DFT results

Within TASK, gallium phosphide (GaP) (P4₂/mnm, No. 136) is found to have a calculated Eg (direct) of 2.159 eV. As measured, GaP (F-43m) has a smallest direct gap of 2.78 eV (E0 end point of the alloy series).
BiNaSe₂ (R3̄m, No. 166) was studied in HSE06, where its density equals 6.017 g/cm3, its average nearest-neighbour interatomic distance equals 2.971 Å, its lattice constant a equals 4.189 Å, its lattice parameter c equals 21.24 Å and its mean distance between the bismuth site and the 6 closest atoms equals 2.943 Å. Measurements on BiNaSe2 (NaCl type, disordered cations, Fm-3m) find a density of 6.4 g/cm³ (powder, pycnometer).
CsRb2TaSe4 (I-42m) was studied in r²SCAN, where its electron effective mass m* equals 0.88 m_0.
TiZrIn (I4mm) was studied in PBEsol+DMFT, where its maximum dynamically screened moment of a d shell in the paramagnetic state equals 0.199 μ_B, its max. d-shell μ_inst equals 1.664 μ_B and its quasiparticle mass enhancement 1/Z equals 1.169.
Within HSE06, Pb₃SeSnTe₃ (P4/mmm, No. 123) is found to have a lowest zone-center optical phonon frequency (negative if imaginary) of -51.74 1/cm.
Within PBEsol, BrCa₂Cl₇ (P1, No. 1) is found to have a mean atomic volume of 26.6 Å^3/atom.
CdF₆ScTl (P312, No. 149) was studied in HSE06, where its lowest zone-center optical phonon frequency (negative if imaginary) equals 44.07 1/cm.
TaNb2W2V (Cmmm) was studied in PBEsol, where its electrical resistivity at 300 K equals 11.9 μΩ cm.